When La₃S₄Br (space group Pnma, no. 62) is calculated with r²SCAN+rVV10, the computed lowest direct bandgap is 1.73 eV.

When BiMgZnInO6 (space group R3) is calculated with HSE06, the computed lowest direct bandgap is 2.41 eV and the computed band gap in the presence of spin-orbit coupling is 2.36 eV.

We ran HSE06 on orthorhombic LaGaO₃ (space group Pnma, no. 62) and found that its computed lowest direct bandgap is 5.51 eV and its computed band gap in the presence of spin-orbit coupling is 5.42 eV. In the lab, it shows a band gap of 4.4 eV and a band gap of 4.4 eV (orthorhombic perovskite).

We ran HSE06 on AlSbO₄ (space group I4₁md, no. 109) and found that its computed lowest direct bandgap is 3.46 eV.

We ran r2SCAN on ZnGa₂GeP₄ (space group I-42m, no. 121) and found that its computed lowest direct bandgap is 1.53 eV.

We ran HSE06 on ZnS2 (space group Pa-3) and found that its computed lowest direct bandgap is 2.86 eV.

When chalcopyrite BeGeN₂ is calculated with HSE06, the computed lowest direct bandgap is 4.50 eV and the computed band gap in the presence of spin-orbit coupling is 4.44 eV. In experiments on BeGeN2 (Pmc21), the band gap is 4.9 eV (powder, diffuse reflectance).

When NH₄NaLi₂Lu₃Be₂F₁₇ (space group R3, no. 146) is calculated with HSE06, the computed lowest direct bandgap is 9.07 eV.

When KLaO₂ (space group P6₃/mmc, no. 194) is calculated with HSE06, the computed lowest direct bandgap is 5.28 eV and the computed band gap in the presence of spin-orbit coupling is 5.21 eV.

When V₂SiO₄ (space group Fd-3m, no. 227) is calculated with HSE06, the computed lowest direct bandgap is 3.08 eV.

We ran HSE06 on Sr₂Cd₂SbAsF₂ (space group R3m, no. 160) and found that its computed lowest direct bandgap is 0.81 eV and its computed band gap in the presence of spin-orbit coupling is 0.58 eV.

When PbHf₂O₆ (space group Pbcn, no. 60) is calculated with r2SCAN, the computed lowest direct bandgap is 2.69 eV.

When RaLaFe₂O₅ (space group Pbam, no. 55) is calculated with r2SCAN, the computed lowest direct bandgap is 0.39 eV.

When NaSi₂N₃ (space group P3₁, no. 144) is calculated with HSE06, the computed lowest direct bandgap is 5.59 eV.

When Zr₉O₁₀ (space group Amm2, no. 38) is calculated with r2SCAN, the computed lowest direct bandgap is 0.46 eV.

We ran HSE06 on monoclinic InVO4 (space group C2/m) and found that its computed lowest direct bandgap is 4.66 eV.

We ran HSE06 on ZnIn2SnN4 (space group Pmn21) and found that its computed lowest direct bandgap is 0.99 eV and its computed band gap in the presence of spin-orbit coupling is 0.99 eV.

We ran HSE06 on alumotantite (AlTaO₄) and found that its computed lowest direct bandgap is 5.03 eV.

We ran HSE06 on B₆P (space group R-3m, no. 166) and found that its computed lowest direct bandgap is 3.47 eV.

When SrNiO₃ (space group Pnma, no. 62) is calculated with HSE06, the computed lowest direct bandgap is 3.34 eV.

When Tl₂Ge₂O₇ (space group P2₁/c, no. 14) is calculated with HSE06, the computed lowest direct bandgap is 2.34 eV and the computed band gap in the presence of spin-orbit coupling is 2.00 eV.

When Al₂Si₈C₉O (space group Cm, no. 8) is calculated with HSE06, the computed lowest direct bandgap is 3.17 eV.

When InGaTeO₆ (space group P321, no. 150) is calculated with HSE06, the computed lowest direct bandgap is 3.14 eV.

When Ba₂SrWO₆ (space group C2/m, no. 12) is calculated with HSE06, the computed lowest direct bandgap is 4.45 eV.

We ran HSE06 on MgVSiO₄ (space group Imma, no. 74) and found that its computed lowest direct bandgap is 4.10 eV.

We ran HSE06 on ZnInNS (space group Pca21) and found that its computed lowest direct bandgap is 1.73 eV and its computed band gap in the presence of spin-orbit coupling is 1.72 eV.

When BaSrPbTiO6 (space group I-4) is calculated with HSE06, the computed lowest direct bandgap is 3.06 eV and the computed band gap in the presence of spin-orbit coupling is 3.08 eV.

When La₂Y₂O₅(O₂) (space group C2/m, no. 12) is calculated with HSE06, the computed lowest direct bandgap is 5.27 eV and the computed band gap in the presence of spin-orbit coupling is 5.27 eV.

We ran PBEsol on PdHf₃O₈ (space group P2, no. 3) and found that its computed lowest direct bandgap is 1.10 eV.

When α-PbO2-type SnO2 (space group Pbcn) is calculated with HSE06, the computed lowest direct bandgap is 3.13 eV. Experiment gives SnO2 (Pbcn) a band gap of 3.74 eV (film, optical transmission).

When Mg₂NiO₄ (space group P4₁22, no. 91) is calculated with HSE06, the computed lowest direct bandgap is 3.27 eV.

We ran r2SCAN on β-NaFeO2-type MgSiN₂ and found that its computed lowest direct bandgap is 5.22 eV. In the lab, MgSiN2 (Pna21) shows a smallest direct gap of 6.35 eV (film, optical transmittance).